Calculations on MgGa2SiN4 [No. 121] ((001) plane strained biaxially by +3%, remaining dimensions unchanged) with HSE yield a calculated bandgap of 3.64 eV. Calculations on La2LuScO6 [P21/c] with r2SCAN+D3(BJ)-ATM (remark: doubtful: it includes the strain energy of another functional's geometry) yield a ΔEf of -3.85 eV per atom. With LAK, we obtain for Heusler MnCo2Si [No. 225] (-0.5% (001) biaxial strain) a net spin moment of 1.25 Bohr magnetons per atom. When unstrained MnCo2Si (Fm-3m) is measured, the saturation moment per atom is 1.195 μB (single crystal, 5 K, SQUID magnetometry). With MACE-MPA-0 (machine-learned potential), we obtain for RbBa2SbO [P4/mmm] a C44 of 15.72 GPa, a Poisson's ratio νH in the Hill approximation of 0.262, an isotropic aggregate VP of 3.608 km s⁻¹, a speed of sound (shear waves, polycrystal) of 2.048 km s⁻¹ and an elastic-constant Debye temperature TD of 212.6 K. With GGA-PBEsol, we obtain for WRu2Li [No. 225] (in the unit cell of WRu2Zn) an electron-phonon coupling constant λ of 0.622 and an electron MFP at room temperature of 3.964 nm. With BEEF-vdW, we obtain for Mn2Co3Tl [No. 65] a net spin moment of 1.56 Bohr magnetons per atom. Calculations on Hf2TiS6 [No. 164] (+2% (0001) biaxial strain) with HSE06+D3 yield a calculated smallest direct gap of 1.396 eV, an energy relative to the unstrained structure of 8.507 meV atom⁻¹ and a ⟨σ∥⟩ (tension positive) of 3.204 GPa. Calculations on KGaF3 [P-1] with r²SCAN yield a volumetric mass density of 3.198 g/cm^3, a mean NN distance of 1.992 Å, a unit cell dimension a of 4.432 Å, a unit-cell edge length b of 6.398 Å, a unit-cell edge length c of 6.583 Å and an avg. distance from K to its 8 NNs of 2.773 Å. Calculations on Au2NiGa [P4/mmm] with PET-OMat-S (machine-learned potential) yield a lowest zone-centre optic mode frequency (negative when imaginary) of 38.80 1/cm. Calculations on Na3LuBrCl5 [No. 1] with r²SCAN yield a ΔEf of -2.24 eV per atom. With rev-vdW-DF2, we obtain for CdPt2Si2 [No. 12] (in the unit cell of MgPt2Si2) a calculated bandgap of 0.00 eV. Calculations on MoPt [Pmma] (-0.8% biaxial strain in the (010) plane) with SevenNet-l3i5 (machine-learned potential) yield a lowest zone-centre optic mode frequency (negative when imaginary) of 51.03 1/cm. Calculations on Ru (ruthenium) [No. 166] with HSE yield a calculated bandgap of 0.00 eV. As measured, Ru (hexagonal, P63/mmc) has a band gap of 0 eV (a metal, no gap). With r2SCAN+rVV10, we obtain for In2ZrF6 [No. 164] (-2.4% (0001) biaxial strain) a unit cell dimension a of 5.951 Å, a unit-cell edge length c of 5.019 Å, a volumetric mass density of 4.690 g/cm^3, a mean NN distance of 2.117 Å, a shortest In–neighbor distance in the first coordination shell of 2.473 Å and a longest In–X distance (X = first-shell neighbor) of 2.473 Å. Calculations on CsRbK2ZnAs2 [No. 160] with GGA-PBEsol yield a ΔEf of -0.42 eV per atom. Calculations on In2GaAlP4 [No. 156] (external pressure of 2 GPa) with HSE yield a mean atomic volume of 22.5 Å³ per atom.